Simulation summary

At the PBEsol level, triiron nitride (space group No. 182) shows a DOS near E<sub>F</sub> (about ±0.4 eV) of 0.877 states/eV per atom, an electron spin polarization in an energy window around E<sub>F</sub> of -41.29 % and a max. atomic spin moment m<sub>s</sub> of 2.055 μ_B. In experiments on it, the ordered moment is 2.2 μB (powder, for Fe, 4.2 K, time-of-flight neutron diffraction).

According to PBE, the (100) surface of anatase TiO2 (space group I41/amd) (7.6 Å film) has an electron affinity (EA) of 4.8 eV. Experimentally, TiO2 (anatase, I41/amd) has an electron affinity of 4.1 eV (conduction band minimum relative to vacuum).

According to r2SCAN, rock-salt indium phosphide (remark: doubtful: it includes the strain energy of another functional's geometry) has a formation enthalpy of -0.1 eV/atom. In experiments on InP (F-43m), the formation enthalpy is -88.7 kJ/mol, or -0.46 eV/atom (298 K).

According to r2SCAN, Cu<sub>4</sub>Br<sub>3</sub>Cl (space group No. 215) (remark: doubtful) has an average high-frequency dielectric constant of 4.965 and a polarization-averaged long-wavelength refractive index of 2.228.

According to PBEsol, layered lithium cobalt oxide has an a-axis lattice constant of 2.815 Å, a c-axis lattice parameter of 13.80 Å, a ρ of 5.149 g/cm³, an average nearest-neighbor distance of 1.951 Å and an average distance from Co to its 6 nearest neighbors of 1.908 Å. Measurements on it find a = 2.815, c = 14.049 Å (layered rhombohedral R-3m, powder, 300 K, hexagonal setting, X-ray diffraction) and a density of 5.05 g/cm³ (layered rhombohedral).

At the r2SCAN level, a (110)-oriented indium antimonide surface (d<sub>slab</sub> = 11.6 Å) shows an electron affinity (EA) of 3.9 eV. In experiments on it, the electron affinity is 4.59 eV (single crystal, (110) face, photoelectric threshold minus gap).

According to LDA, a (001)-oriented FeB-type titanium monosilicide surface (d<sub>slab</sub> = 9.8 Å) has a work function Φ of 4.3 eV.

At the r2SCAN level, Sn<sub>2</sub>Ge<sub>3</sub>Si<sub>3</sub> (space group No. 156) shows a formation enthalpy of 0.1 eV/atom.

According to PBEsol, a La atom occupying a Ta lattice site in BaTaO<sub>3</sub> (space group No. 166) (25% La-doped, under -2% (111) epitaxial strain) has a DOS near E<sub>F</sub> (about ±0.4 eV) of 0.276 states/eV per atom.

At the MACE-MPA-0 (machine-learned potential) level, WPb<sub>2</sub> (space group No. 180) shows a formation enthalpy of 1.1 eV/atom.

At the r2SCAN level, a Zn atom occupying a Li lattice site in LiBi (space group No. 123) (doped with 25% zinc) shows a DOS near E<sub>F</sub> (about ±0.4 eV) of 0.348 states/eV per atom.

At the PBEsol level, In2Ga2PAs2Sb (space group Pm) shows an atomic volume of 26 Å^3/atom.

According to LDA, a (010)-oriented Zr<sub>2</sub>NiP surface (space group No. 11) (d<sub>slab</sub> = 7.3 Å) has a DOS near E<sub>F</sub> (about ±0.2 eV) of 0.928 states/eV per atom.

According to PBE+D3(BJ), a Sb atom occupying a Te lattice site in Ga<sub>2</sub>TeSe (space group No. 187) (1-in-8 replacement) (remark: doubtful) has a M<sub>tot</sub> per cell of 0.299 μ_B and a max. atomic spin moment m<sub>s</sub> of 0.017 μ_B.

At the LDA level, In<sub>4</sub>GaSb<sub>2</sub>As<sub>3</sub> (space group No. 8) shows a formation enthalpy of -0.2 eV/atom.

According to PBEsol, half-Heusler NiMnSb (space group F-43m) (remark: doubtful: the average over energy may be far from the value at the Fermi level itself, and can even change the other way) has an electron spin polarization in an energy window around E<sub>F</sub> of 94.96 %.